Calculated properties

| Compound | Space group | Case | Method | Remark | Result | experiment |
|---|---|---|---|---|---|---|
| Bi4 Rh1 | P4/nbm, #125 | - | r2SCAN | - | lattice constant a 6.678 Å; lattice constant c 6.153 Å; density 11.36 g/cm³; mean distance to the nearest neighbour 2.889 Å; shortest distance between two atoms 2.889 Å | Bi4 Rh1 (α, Ia-3d): density = 11 g/cm³ (X-ray) |
| Li2B2S5 | Cmcm | Se substituting for S (site 1 of 3), 1 in 30 | HSE06 | - | lattice constant a 15.93 Å; lattice constant b 6.579 Å; lattice constant c 6.955 Å; mean distance from the doped site to its 2 nearest neighbours 1.938 Å; change in volume per atom 0.678 % | - |
| TlTe | C2/c | Si substituting for Tl, 1 in 16 | PBEsol | - | lattice constant a 14.25 Å; lattice constant b 12.84 Å; lattice constant c 6.079 Å; mean distance from the doped site to its 10 nearest neighbours 3.369 Å; change in volume per atom 0.071 % | - |
| B1 Co4 U1 | P6/mmm, #191 | strontium atom occupying a uranium lattice site (18-fold site), 1 in 6 | PBEsol | doubtful | lattice constant a 4.839 Å; lattice constant c 6.823 Å; mean distance from the doped site to its 18 nearest neighbours 2.873 Å; change in volume per atom 1.269 % | - |
| C1 N3 Nb2 Ta6 | P2/m, #10 | antimony atom occupying a niobium lattice site, 1 in 4 | r2SCAN | - | lattice constant a 5.330 Å; lattice constant b 3.087 Å; lattice constant c 10.07 Å; mean distance from the doped site to its 3 nearest neighbours 2.643 Å; change in volume per atom 1.887 % | - |
| Ag1 Ba1 Ga1 Ge2 | I-4m2, #119 | - | r2SCAN | - | lattice constant a 4.647 Å; lattice constant c 10.60 Å; density 6.678 g/cm³; mean distance to the nearest neighbour 2.801 Å; shortest distance between two atoms 2.539 Å | - |
| K2MgCoH6 | P-3m1 | - | r2SCAN | - | lattice constant a 5.769 Å; lattice constant c 4.819 Å; density 2.002 g/cm³; mean distance to the nearest neighbour 1.868 Å; shortest distance between two atoms 1.609 Å | - |
| Pd5 V2 | C2/c, #15 | - | r2SCAN | - | lattice constant a 12.26 Å; lattice constant b 4.730 Å; lattice constant c 7.073 Å; density 10.30 g/cm³; mean distance to the nearest neighbour 2.667 Å; β of the conventional cell 94.34 ° | - |
| Cs2 O2 Pb1 | P-1, #2 | - | HSE06 | - | lattice constant a 7.883 Å; lattice constant b 8.221 Å; lattice constant c 11.01 Å | - |
| Al1 Ir1 Lu1 | P-62m, #189 | - | r2SCAN | - | lattice constant a 6.927 Å; lattice constant c 3.949 Å; density 11.97 g/cm³; mean distance to the nearest neighbour 2.701 Å; shortest distance between two atoms 2.598 Å | - |
| Ba2YMoO6 | Fm-3m | - | r2SCAN | - | lattice constant a 8.391 Å | a = 8.392 Å (297.8 K, neutron powder diffraction) |
| Au1 Pt2 Y3 Zn3 | P31m, #157 | nickel atom occupying a platinum lattice site, 1 in 6 | r2SCAN | - | lattice constant a 7.294 Å; lattice constant c 3.831 Å; mean distance from the doped site to its 9 nearest neighbours 2.818 Å; change in volume per atom -0.885 % | - |
| Ti3AlC2 (titanium aluminum carbide 312) | P6_3/mmc, #194 | lead atom occupying a titanium lattice site (6-fold site), 1 in 24 | r2SCAN | - | lattice constant a 3.093 Å; lattice constant c 18.68 Å; mean distance from the doped site to its 6 nearest neighbours 2.329 Å; change in volume per atom 1.778 % | - |
| Ta9Pd26Si | I4/mmm | - | r2SCAN | - | lattice constant a 11.68 Å; lattice constant c 7.999 Å | - |
| Fe4CoB2Si | Fmmm | - | r2SCAN | - | lattice constant a 7.808 Å; lattice constant b 7.810 Å; lattice constant c 10.17 Å | - |
| alpha′-Ag3In | Pm-3m | Pt substituting for In, 1 in 8 | r2SCAN | - | lattice constant a 4.169 Å; mean distance from the doped site to its 12 nearest neighbours 2.908 Å; change in volume per atom -1.111 % | - |